Computed values

Calculations on monoclinic MnAu₂Ag₆ in C2/m with DFT (LDA) yield a theoretical E_gap of 0.00 eV. Calculations on Re_Mg in cubic Mg₂SiO₄ in Fd3̄m (1 in 8) with r²SCAN+rVV10 yield a net spin magnetization integrated over the cell of 1 μB and a largest local spin magnetic moment μ_spin of 0.626 μB. Calculations on V_La⁰ in monoclinic LaHfNbN₃ in P2₁/m (24-atom cell) with hybrid DFT (HSE06) yield a DOS within ~0.4 eV of EF of 0.281 states/eV per atom. With hybrid DFT (HSE06), we obtain for a slab cut parallel to the (110) plane of Al₂SbBi (about 9 Å thick, with As for the outermost Bi) an ionization energy of 5.18 eV. Calculations on hexagonal Ru₆GaGe in P6̄m2 with PET-OMAD-S (machine-learned potential) (remark: doubtful: the cell is unstable against strain in DFT) yield an isotropic shear modulus μ (Hill approximation) of 81.92 GPa, an E_Hill of 223.6 GPa, a Voigt-Reuss-Hill Poisson ratio ν_VRH of 0.365, a polycrystalline longitudinal sound velocity of 5.783 km s⁻¹, a transverse sound velocity vt of the polycrystalline aggregate of 2.666 km s⁻¹ and a Debye temperature (elastic) of 375.7 K. With hybrid DFT (HSE06), we obtain for Ir substituting for Ga in rhombohedral LaGaO3 in R-3c (1 in 8) a theoretical maximum gap around the Fermi energy of 4.038 eV and a theoretical energy gap between occupied and unoccupied states of 4.038 eV. In experiments on undoped LaGaO3 (Pnma), the band gap is 4.4 eV. Calculations on monoclinic SnSi₆C in Cm with DFT (PBEsol) yield a lowest optical phonon frequency at Γ (imaginary shown as negative) of 61.08 1/cm. Calculations on triclinic SrCuO₄ in P1̄ with r²SCAN+D3(BJ) (remark: doubtful) yield a conduction-band effective mass of 1.39 mₑ. With DFT (PBEsol), we obtain for Ga_Zn in trigonal EuZn₂Sb₂ in P3̄m1 (under -2% of biaxial strain in the (0001) plane (on the ordered crystal's own axes), 1 in 12) a unit-cell parameter a of 4.388 Å, a unit cell dimension c of 7.385 Å, a ⟨d⟩ from the doped site to its 4 NNs of 2.698 Å and a relative change in volume per atom of -0.099 %. Calculations on tetragonal Ta₄NbC₅ in I4/m with hybrid DFT (HSE06) yield a DOS within ~0.2 eV of EF of 0.268 states/eV per atom. With DFT (r2SCAN), we obtain for the (100) surface of orthorhombic WAg in Cmme (6.3 Å film) a mean nearest-neighbor separation of 2.611 Å, a separation of the film's two opposite outermost atomic planes of 5.094 Å and a shortest nearest-neighbor distance of 2.461 Å. With DFT (r2SCAN), we obtain for V_Al⁰ (site 1 of 6) in rhombohedral GaAl₆N₃P₄ in R3m (42-atom cell) a displacement d_max of the most displaced host atom of 0.350 Å.